{"formula": "hexagonal Sr₃PO₄N", "sg": "P6₃mc", "xc": "r²SCAN", "density [g/cm³]": 4.64, "energy above competing phases [meV/atom]": 134, "cohesive energy [eV/atom]": 5.35}
{"formula": "Pb5O4I2", "sg": "C2/m", "case": "(10-1) surface", "xc": "r2SCAN+rVV10", "surface energy [J/m2]": 0.35}
{"formula": "HfO2: monoclinic HfO2 with 2 N and 1 Si added, and 1 Hf and 1 O removed, structure 4d3100", "xc": "Our DFT code (PBEsol)", "energy from the start [eV]": -1.21}
{"formula": "orthorhombic LiSb₃O₈", "sg": "Cmmm", "xc": "HSE", "calculated least direct gap [eV]": 2.78}
{"formula": "TiMoN2", "sg": "P63/mmc", "case": "(10-11) surface", "xc": "r²SCAN", "surface energy [J/m2]": 1.44}
{"formula": "monoclinic K₃BS₃", "sg": "P2₁/c", "xc": "r2SCAN+rVV10", "volume [Å³/atom]": 25.3, "expt.": "volume 25.76 Å³/atom (diffraction)"}
{"formula": "enargite-type copper thiophosphate", "xc": "r²SCAN", "density [g/cm³]": 4.24, "energy above competing phases [meV/atom]": -65, "cohesive energy [eV/atom]": 3.73}
{"formula": "Ba2PdO3", "sg": "Immm", "case": "(001) surface", "xc": "r²SCAN", "ionization potential [eV]": 2.38}
{"formula": "rhombohedral ordered Hf₀.₅Ti₀.₅N", "sg": "R3̄m", "xc": "r²SCAN", "volume [Å³/atom]": 10.6}
{"formula": "InP: the InP(110) surface with 2 O and 1 S added, structure 66dc1c", "xc": "Our DFT code (PBEsol)", "energy from the start [eV]": -0.52}
{"formula": "rock-salt scandium bismuthide", "sg": "Fm3̄m", "xc": "r2SCAN+rVV10", "density [g/cm³]": 7.88, "cohesive energy [eV/atom]": 4.24, "states at Fermi level [per eV per atom]": 0.16}
{"formula": "orthorhombic Nb₃B₃C(111)", "sg": "Cmcm", "xc": "r²SCAN", "surface energy [J/m2]": 2.37}
{"formula": "NdNi2As2", "sg": "Pnma", "xc": "GGA-PBEsol", "remark": "4f levels left out", "calculated band gap [eV]": 0.00}
{"formula": "Sr2MnFeO6", "sg": "P4/mmm", "xc": "r2SCAN+U", "volume [Å³/atom]": 11.3}
{"formula": "triclinic Li₅Pb₂Cl₁₃", "sg": "P1̄", "case": "gap: HSE06, wavelength: 589, thickness: 500", "xc": "r2SCAN with spin-orbit coupling, by independent particles and with the shift to HSE06's gap", "spread of the onset of absorption between polarisations with spin-orbit coupling [eV]": 0.19, "absorption coefficient at 589 nm with spin-orbit coupling [per μm]": 0.00, "limiting solar efficiency of a film 500 nm thick with spin-orbit coupling [%]": 13.0, "electronic permittivity by independent particles with spin-orbit coupling": 3.75}
{"formula": "tetragonal ThCu₂Sn₂(112)", "sg": "P4/nmm", "xc": "PET-MAD, on a structure that it relaxed and DFT didn't", "adsorption energy of C by a learned potential, which relaxed the structure [eV]": 2.51}
{"formula": "TiN/HfO₂ (2.1 nm)/SiO₂ (0.5 nm) gate stack with 1 N in the oxygen plane, 4 Hf in the contact plane and 2 vacancies in the second plane", "xc": "PBEsol rigid separation", "work of separation [J/m²]": 5.64}
{"formula": "LuSeF", "sg": "Cmcm", "case": "(010) surface", "xc": "r2SCAN+rVV10", "ionization potential [eV]": 5.42}
{"formula": "C15 LaRu2", "sg": "Fd-3m", "xc": "GGA-PBEsol", "volume [Å³/atom]": 18.3, "expt.": "volume 19.10 Å³/atom (diffraction)"}
{"formula": "Ag2ZrCl6", "sg": "P-31m", "case": "(0001) surface", "xc": "r2SCAN+rVV10", "ionization potential [eV]": 7.08}
{"formula": "rhombohedral Cs₃As₂Cl₉", "sg": "R3m", "xc": "DD-r2SCANH with spin-orbit coupling", "calculated band gap [eV]": 4.80}
{"formula": "trigonal EuTl₂Sb₂", "sg": "P3̄m1", "xc": "r²SCAN", "formation energy [eV/atom]": -0.40}
{"formula": "monoclinic LiNbOCl₄", "sg": "C2", "xc": "r2SCAN+rVV10", "formation energy [eV/atom]": -1.98}
{"formula": "slab of palladium on rhodium on iridium (111) subjected to −0.9 percent strain", "xc": "VASP (RPBE)", "d-band centre [eV]": -1.96, "lowest exchange energy with the second layer [eV]": 0.49, "height of OH above the scaling line [eV]": 0.10, "overpotential of oxygen reduction [V]": 0.621}
{"formula": "cubic Nb₂WTc(311)", "sg": "Fm3̄m", "xc": "r2SCAN+rVV10", "surface energy [J/m2]": 3.70}
{"formula": "trigonal ZnIr₂Se₄", "sg": "P3̄m1", "xc": "r²SCAN", "formation energy [eV/atom]": -0.33}
{"formula": "GaN: the GaN(10−10) surface with 1 Mg and 1 O added, structure bb016c", "xc": "Our DFT code (PBEsol)", "energy from the start [eV]": 1.23}
{"formula": "Pb2Ti7SnO20", "sg": "Cmm2", "xc": "r2SCAN+rVV10", "formation energy [eV/atom]": -2.73}
{"formula": "monoclinic strontium chromate", "sg": "P2₁/c", "xc": "G0W0 from r2SCAN", "calculated band gap by G0W0 [eV]": 5.28, "expt.": "band gap 2.44 eV"}
{"formula": "Na2ZrF6", "sg": "P-62m", "xc": "GGA-PBEsol", "volume [Å³/atom]": 11.3, "expt.": "Na2ZrF6 (P21/c): volume 13.34 Å³/atom (diffraction)"}
{"formula": "HgBeO2", "sg": "Cccm", "xc": "r2SCAN+rVV10", "volume [Å³/atom]": 16.3}
{"formula": "tetragonal LaZrAs(001)", "sg": "I4/mmm", "xc": "PET-MAD", "transition-state energy for splitting N2 by a learned potential, which relaxed the structures [eV]": 1.89, "adsorption energy of whole N2 by a learned potential, which relaxed the structures [eV]": -0.82, "energy of N2's fragments side by side by a learned potential, which relaxed the structures [eV]": 0.24}